First-principles data

monoclinic Mg$_2$Si$_2$AsP$_3$ (C2); r2SCANh; calculated E$_g$ (direct) 2.03 eV; calculated band gap with SOC 2.02 eV; density 2.65 g/cm³; energy relative to competing phases 3 meV/atom
defect chalcopyrite In$_2$HgTe$_4$ (I$\bar{4}$); strained cells' levels (r2SCAN, without spin-orbit coupling); conduction-band deformation potential 3.6 eV
C14 Laves phase Co$_2$Ta; DFT (r2SCAN); volume 12.8 A^3/atom; vs lab value: Co2Ta (Fd-3m): volume = 12.59 Å³/atom (diffraction)
MgGeN2 (I-42d); r2SCAN+rVV10; density 4.45 g/cm³; energy relative to competing phases 26 meV/atom; atomisation energy per atom 4.63 eV atom⁻¹; vs lab value: MgGeN2 (Pna21): density = 4.41 g/cm³ (X-ray density, X-ray powder diffraction)
RbK2GdV2O8 (P-3m1); r2SCAN+U; shear modulus of elasticity 28 GPa; elastic modulus 71 GPa
rhombohedral ZrMgO$_3$ (R$\bar{3}$), temperature: 300; Boltzmann equation in the hybrid HSE06; average lattice thermal conductivity at room temperature from the Boltzmann transport equation (HSE06) 8.46 W m-1 K-1; min. principal κ$_L$ (300 K, BTE, HSE06) 8.45 W m-1 K-1; ratio of maximum to minimum directional lattice thermal conductivity at room temperature from the Boltzmann transport equation with HSE06 1.00; mean fractional phonon linewidth ⟨Γ/ω⟩ at room temperature from HSE06 2.0 %; HSE06 coherence fraction κ$_C$/(κ$_P$ + κ$_C$) at room temperature 4.98 %
tetragonal Cu$_3$GdBa$_2$O$_6$ (P4/mmm); r2SCAN+U; density 6.70 g/cm³; energy relative to competing phases -14 meV/atom
triclinic Ni$_5$Li$_3$O$_{10}$ (P1); r2SCAN+U; shear modulus of elasticity 62 GPa; elastic modulus 157 GPa
monoclinic Cu$_3$NiO$_9$P$_2$ (P2$_1$/c); Meep, on r2SCAN+U with the gap of HSE06; ER of the wire-grid polarizer (WGP) at 193 nm 5.8 dB; WGP transmittance at 193 nm 64 %
eta-Sn$_4$Au (Ccce); DFT (r2SCAN); volume 25.5 A^3/atom; vs lab value: Sn4Au (Aea2): volume = 24.84 Å³/atom (diffraction)
kesterite SnZnAg$_2$Te$_4$; Boltzmann equation in r2SCAN+rVV10; fractional contribution of intermode tunnelling to κ$_{ph}$ at room temperature from the phonon Boltzmann equation in r2SCAN 6.00 %; κ$_L$,max/κ$_L$,min at room temperature (r2SCAN, BTE) 1.04; lattice thermal conductivity along the least conductive direction at room temperature (BTE, r2SCAN) 1.41 W m-1 K-1; ⟨Γ/ω⟩ (phonon BTE, r2SCAN, 300 K) 4.30 %; directionally averaged lattice thermal conductivity κ$_L$ at room temperature from the r2SCAN phonon BTE 1.46 W m-1 K-1
cubic SnMnCo$_2$(311) slab (Fm$\bar{3}$m); DFT (r2SCAN); work function φ 4.24 eV
orthorhombic ZnCd$_2$O$_3$ (Imm2); hybrid DFT (HSE06); calculated E$_g$ (direct) 1.27 eV; density 6.37 g/cm³; energy relative to competing phases 40 meV/atom
LaCuOTe (P4/nmm), (102) surface; r2SCAN+rVV10; ionisation energy 3.64 eV
monoclinic Ti$_5$ScN$_6$ (C2/m); r2SCAN+DMFT at 600 K with no U on the anions; DMFT optical spectral weight below 0.5 eV relative to band theory 93 %; DMFT luminous transmittance of a 10 nm thick film 76.2 %; solar absorptance α$_s$ of the smooth metallic surface (DMFT) 31 %; DMFT-calculated linear absorption coefficient for 633 nm light 48.4 per μm; reflectivity at 633 nm (DMFT) 75 %; energy gap of the paramagnetic phase in the DMFT optical-response calculation 0.0 eV
trigonal Pa$_2$SrO$_6$(01$\bar{1}$1) slab (P$\bar{3}$m1); r2SCAN+rVV10; ionisation energy 6.48 eV